Calculations on tetragonal Sr2PtH4 (I4/mmm, tetragonal) (+2% biaxial strain in the (001) plane) with vdW-DF3-opt1 yield a V/N of 14.5 Å3/atom.
Calculations on orthorhombic TiNbGaAl (Pmmm, orthorhombic) (+2% biaxial strain in the (100) plane, other dimensions held) with DFT-r2SCAN yield a min. optical phonon freq. at Γ (imag. as negative) of 159.9 cm^-1.
With DFT-r2SCAN, we obtain for orthorhombic CsRbCaClI3 (Imm2, orthorhombic) a mean separation ⟨d⟩ between rubidium and its 9 closest neighbors of 3.995 Å.
With DFT-PBEsol, we obtain for triclinic Cs2Ga2BrCl5 (P1, triclinic) (+2% biaxial strain in the (001) plane, other dimensions held) a min. optical phonon freq. at Γ (imag. as negative) of 26.43 cm^-1, an average electronic part of the relative permittivity of 2.735 and a static refractive index n(0) averaged over directions of 1.654.
Calculations on V3Mo2 (R-3m) (at 3 GPa) with DFT-HSE06 yield a calculated energy band gap of 0.00 eV.
With DFT-HSE06, we obtain for trigonal Ca4Zn4S5Se3 (P3m1, trigonal) a calculated lowest direct bandgap of 2.336 eV.
Calculations on monoclinic YInGe2O7 (C2, monoclinic) (-1% biaxial strain in the (001) plane) with DFT-r2SCAN yield a V/N of 13.3 Å3/atom.
Calculations on trigonal Pd3In2 (P-3m1, trigonal) with r²SCAN+SOC yield an enthalpy of formation of -0.43 eV atom⁻¹.
Calculations on tetragonal Sr2Ca2Bi2S (I4/mmm, tetragonal) (-1.5% uniaxial strain along [001]) with GW (G0W0@HSE06) yield a calculated energy band gap of 1.37 eV.
When InSe (P-6m2) is measured, the band gap is 1.31 eV (4 K, near-band-edge photoluminescence peak). Calculations on epsilon-indium monoselenide (P-6m2, hexagonal) with r²SCAN+D3(BJ) yield a calculated lowest direct bandgap of 0.821 eV.
Calculations on tetragonal BaCaTiSe4 (P4/nbm, tetragonal) with DFT-PBEsol (remark: without LO-TO splitting) yield an ω_max(Γ) of 359 cm^-1.
With DFT-HSE06, we obtain for Ga5P4Sb (R3m) (at 3 GPa) a calculated lowest direct bandgap of 0.694 eV.
Calculations on tetragonal ZrTiAg (I4mm, tetragonal) (+2% uniaxial strain along [100]) with DFT (LDA) yield a calculated energy band gap of 0.00 eV.
Calculations on tetragonal LaPt5P (P4/mmm, tetragonal) with DFT-r2SCAN yield an enthalpy of formation of -0.71 eV atom⁻¹.
Calculations on rhombohedral InGa4PAs4 (R3m, rhombohedral) with PET-OMat-S (machine-learned potential) yield an enthalpy of formation of -0.30 eV atom⁻¹.
With DFT-r2SCAN, we obtain for Ge3Si (P-6m2) a min. optical phonon freq. at Γ (imag. as negative) of 55.38 cm^-1, a directionally averaged lattice thermal conductivity κ_L at 300 K of 44.94 W m⁻¹ K⁻¹, a lattice thermal conductivity perpendicular to the c axis at 300 K of 50.94 W m⁻¹ K⁻¹ and an average κ_L at 300 K (isotopically pure) of 50.92 W m⁻¹ K⁻¹.
Calculations on Ga3AlPAs3 (R3m) (at 2 GPa) with GFN1-xTB (tight binding) yield a min. optical phonon freq. at Γ (imag. as negative) of 39.53 cm^-1.
With DFT-PBEsol, we obtain for monoclinic K2Li2SnSe4 (C2/m, monoclinic) a θ_D from the mean sound velocity of 239.2 K.
With SevenNet-0+D3(BJ) (machine-learned potential), we obtain for monoclinic NaCdI3 (C2/m, monoclinic) (on the lattice of AgCdI3) (remark: without LO-TO splitting) an ω_max(Γ) of 228 cm^-1.
With r²SCAN+rVV10, we obtain for tetragonal NaAgAl2S4 (I-4, tetragonal) a calculated energy band gap of 2.90 eV.
With PET-OMat-S (machine-learned potential), we obtain for orthorhombic Hf2Ni2Sn (Cmmm, orthorhombic) a min. optical phonon freq. at Γ (imag. as negative) of 89.16 cm^-1.
Calculations on orthorhombic NiAu2CuSn2 (Immm, orthorhombic) (+2.25% uniaxial strain along [001]) with r²SCAN+SOC yield an electronic density of states near the Fermi level (within about 0.2 eV) of 0.402 states/eV per atom.
With WC, we obtain for Cu5InTe (P4/mmm) a calculated energy band gap of 0.00 eV.
With DFT-PBEsol, we obtain for orthorhombic V6CN5 (Amm2, orthorhombic) an intrinsic resistivity at 300 K of 17.7 micro-ohm cm.